[DFT-HSE06] tetragonal V2MoSi2 (P4/mbm, #127): calculated band gap E_g = 0.00 eV
[PBEsol+U] cubic ErOs2 (Fd-3m, #227): total magnetic moment per atom = 0.98 μB per atom; vs expt.: ErOs2 (MgZn2 type, P63/mmc): saturation moment per atom 1.8 μB (0 K)
[DFT-r2SCAN] orthorhombic Co3NiIn12 (Amm2, #38), at 3 GPa: mean atomic volume = 19.9 A^3/atom
[DFT-HSE06] tetragonal CaO2 (I4/mmm, #139), at 8 GPa: calculated direct gap E_g,dir = 4.838 eV
[DFT-PBEsol] cubic ordered Sr0.25Ca0.75O (Pm-3m, #221): mean atomic volume = 14.5 A^3/atom
[DFT-HSE06] tetragonal WOs2Ga (P4/mmm, #123) (remark: doubtful: it includes the strain energy of another functional's geometry): ΔH_f = -0.05 eV per atom
[DFT-HSE06] orthorhombic MgSc2Te4 (Ama2, #40): calculated direct gap E_g,dir = 2.256 eV
[DFT-HSE06] La4SnAsTe2 (P2/m): calculated band gap E_g = 0.00 eV
[r2SCAN+D3(BJ)] monoclinic ordered As2Se0.25S1.25Te1.5 (Pm, #6): ΔH_f = -0.07 eV per atom
[DD-r2SCANH] monoclinic Si (C2/m, #12), +3.6% biaxial strain in the (010) plane, other dimensions held: calculated direct gap E_g,dir = 1.605 eV; vs expt.: unstrained Si (phase not stated): smallest direct gap 3.4 eV (4.2 K, at the Γ point)
[DFT-r2SCAN] rhombohedral Sc3GaAl3N7 (R3m, #160), +1% uniaxial strain along [1-100] (remark: doubtful): conduction-band effective mass = 0.47 m₀
[M06-SX] orthorhombic C6H11NO2 (Pna2_1, #33): calculated direct gap E_g,dir = 6.976 eV
[PET-OMat-S (machine-learned potential)] orthorhombic Ta2NbIr3Ga3 (Ama2, #40): bulk modulus K = 204 GPa
[DD-RSH-CAM] monoclinic C2H2N4O12 (P2_1/c, #14), +1.2% biaxial strain in the (010) plane: calculated direct gap E_g,dir = 9.505 eV
[LAK] tetragonal KLaRu2O6 (P4/mmm, #123) (remark: doubtful: the run may have ended in a false, metastable or unconverged electronic or spin state): total magnetic moment per atom = 0.00 μB per atom
[PBEsol+DMFT] tetragonal BaNb5O8 (P4/m, #83), -0.75% biaxial strain in the (001) plane: highest long-lived on-site d-electron moment in the paramagnetic (PM) phase = 0.038 Bohr magnetons, max. d-shell μ_inst = 1.540 Bohr magnetons, quasi-particle mass in units of the bare band mass = 1.101
[r2SCAN+D3(BJ)] rhombohedral Hf2TaSe6 (R-3, #148), +1.6% biaxial strain in the (0001) plane: cell length a = 6.419 Å, lattice parameter c = 18.51 Å, density = 7.632 g/cm3, nearest-neighbor distance averaged over all atoms = 2.627 Å, shortest Se nearest-neighbour distance = 2.616 Å, largest Se–ligand distance in the first coordination shell = 2.668 Å
[DFT-HSE06] Hf5MoIr4 (P4/mmm): ΔH_f = -0.86 eV per atom
[rigid-ion Morse (force field)] orthorhombic ordered Sn0.25Si0.75O2 (Immm, #71), -2.25% uniaxial strain along [100]: total energy per atom referenced to zero strain = 6.229 meV per atom, σ_uniaxial (tensile > 0) = -9.856 GPa
[PET-OMat-S (machine-learned potential)] rhombohedral Pt2Cu2Ga (R-3m, #166): elastic modulus C44 = 28.47 GPa, Hill-averaged Poisson ratio = 0.359, longitudinal acoustic velocity (polycrystalline average) = 3.942 km/s, transverse wave speed c_T in a polycrystalline solid = 1.850 km/s, elastic-constant Debye temperature T_D = 255.8 K
[EAM (force field)] cubic Laves phase ZrCo2: mean atomic volume = 13.9 A^3/atom; vs expt.: volume 13.89 Å³/atom (diffraction)
[DFT-HSE06] orthorhombic ScAgZrSe4 (Imma, #74) (remark: doubtful: it includes the strain energy of another functional's geometry): ΔH_f = -1.43 eV per atom
[revTPSS] tetragonal V3MoC4 (I4/mmm, #139): DOS within ~0.4 eV of E_F = 0.572 states/eV per atom
[MS2] tetragonal CoAl5 (P4/mmm, #123), on the lattice of AgAl5: calculated band gap E_g = 0.00 eV